| Formula | Symmetry | Method | Result | lab value |
|---|---|---|---|---|
| NaMgAs | P4/nmm | DFT (PBEsol) | cell length a 4.376 Å; c 7.127 Å; mass density 2.974 g/cm3; average distance from each atom to its closest neighbor 2.777 Å; mean bond length at the Mg site for 4-fold coordination 2.684 Å | a = 4.417, c = 7.13 Å (diffraction) |
| hexagonal lanthana | P-3m1 | PBE0@PBE | calculated E_gap 6.47 eV | band gap 5.4 eV (single crystal, optical absorption edge) |